Calculated properties

| Formula | Symmetry | System | Functional | Remark | Result | experiment |
|---|---|---|---|---|---|---|
| ordered Mg₀.₅Cd₀.₂₅Zn₀.₂₅O | I-42m | - | r²SCAN | - | volume 12.8 Å³/atom | - |
| Al1 C2 Mo2 W1 | P6₃/mmc | - | HSE | doubtful: it includes the strain energy of another functional's geometry | energy of formation 0.00 eV/atom | - |
| Ca1 Pb2 Sn1 Te4 | P2/m | - | HSE | - | lattice constant a 7.911 Å; lattice constant b 4.557 Å; lattice constant c 7.914 Å; density 6.690 g/cm³; mean distance to the nearest neighbour 3.210 Å; β of the conventional cell 109.5 ° | - |
| Mo2 Nb1 | Fmmm | - | r²SCAN | - | transverse speed of sound in a polycrystal 3.214 km/s; elastic Debye temperature 422.2 K | - |
| Li1 S2 Y1 | P2/m | - | GGA-PBEsol | - | energy of formation -1.88 eV/atom | - |
| Au1 I1 O2 Sr2 | R-3m | - | r²SCAN | - | volume 24.9 Å³/atom | - |
| Ba2 Bi2 Ca3 O2 | P-4m2 | - | HSE | - | highest zone-centre vibration of the computed cell 428.2 cm⁻¹ | - |
| Ag2Ni2AsP | P4mm | - | HSE | - | calculated band gap 0.00 eV | - |
| As1 B2 P1 | I-42d | uniaxial strain ∥ [110]: -4.5% | r2SCAN+D3(BJ) | doubtful | mean electronic relative permittivity 9.123; long-wavelength refractive index (mean over directions) 3.020 | - |
| Lu1 Mg1 N1 O1 | P4/mmm | using the MgScNO cell parameters | DFT-LDA | - | calculated band gap 0.19 eV | - |
| Bi2 O2 Se1 | I4/mmm | at 5 GPa | PET-OMAD-S (machine-learned potential) | - | mean lattice thermal conductivity at 300 K 4.738 W/(m K); lattice thermal conductivity across the c axis at 300 K 5.724 W/(m K); lattice thermal conductivity along the c axis at 300 K 2.765 W/(m K); mean lattice thermal conductivity at 300 K with a single isotope of each element 4.809 W/(m K) | Bi2 O2 Se1 (I4/mmm) at ambient pressure: thermal conductivity 1 W/(m K) (polycrystal, 295 K, measured total); Bi2 O2 Se1 (I4/mmm) at ambient pressure: thermal conductivity 1.74 W/(m K) (single crystal, in the basal plane, 300 K, frequency-domain thermoreflectance), thermal conductivity 0.92 W/(m K) (single crystal, along c, 300 K, frequency-domain thermoreflectance) |
| C2 N4 Nb1 V5 | Amm2 | using the Ta₅NbC₂N₄ cell parameters | HSE | - | density of states within about 0.4 eV of the Fermi level 0.267 states/eV per atom | - |
| Bi1 Br1 Se1 | P2₁/m | - | r2SCAN+D3(BJ) | - | volume 32.1 Å³/atom | - |
| Al2 Ca1 Te4 | P4/nbm | (001) plane strained biaxially by +0.5% | r²SCAN | - | lowest optical phonon at the zone centre (negative if imaginary) 41.59 cm⁻¹; mean electronic relative permittivity 6.904; long-wavelength refractive index (mean over directions) 2.627 | - |
| F6 Y1 Zr1 | Fm-3m | - | GGA-PBEsol | - | bulk modulus 84 GPa | - |
| ordered In₀.₂Ga₀.₆Al₀.₂As | R3m | - | r2SCAN+D3(BJ)+SOC | - | volume 23.5 Å³/atom | - |